First-principles data

tetragonal Y$_{2}$ZnIn intermetallic in P4/mmm, #123 (-2.4% strain applied along the [001] axis) was studied in LAK, where its volume equals 25.6 Å³ per atom.
Within PET-OMat-S (machine-learned potential), tetragonal CaGa$_{2}$Al$_{2}$ intermetallic in P4/nmm, #129 is found to have a volume of 20.6 Å³ per atom. Experiment gives CaGa2Al2 (I4/mmm) a volume of 20.16 Å³/atom (diffraction).
tetragonal cesium molybdenum fluoride (Cs$_{2}$MoF$_{5}$) in P4/mmm, #123 was studied in vdW-DF2 (remark: not the ground state), where its volume equals 24.3 Å³ per atom.
Within r2SCAN+SOC, tetragonal Ta$_{8}$Al intermetallic in I4/mmm, #139 (-0.5% (001) biaxial strain) is found to have a volume of 17.8 Å³ per atom.
hexagonal Hf$_{2}$Zr$_{2}$Al$_{3}$ intermetallic in P6/mmm, #191 was studied in HISS, where its volume equals 19.5 Å³ per atom.
Within SG4, Ti2ZrVGe2 in P-4m2 (-1% biaxial strain in the (001) plane) is found to have a volume of 16.1 Å³ per atom.
Within rVV10, orthorhombic Sr$_{2}$Ag$_{2}$Al intermetallic in Immm, #71 is found to have a volume of 27.7 Å³ per atom.
tetragonal Ti$_{2}$N$_{2}$S in I4/mmm, #139 was studied in WC, where its volume equals 16.5 Å³ per atom.